Task: estimate the RPBE+D3 result for zinc-blende ZnSe [F-43m] (-2.4% uniaxial strain along [001]).
Answer: volume per atom 23 A^3/atom
As measured, unstrained ZnSe (F-43m) has a volume of 22.76 Å³/atom (diffraction).

Task: estimate the DFT-PBEsol result for hcp Mg [P63/mmc].
Answer: volume per atom 23 A^3/atom
Experimentally, Mg (P63/mmc) has a volume of 23.79 Å³/atom (diffraction).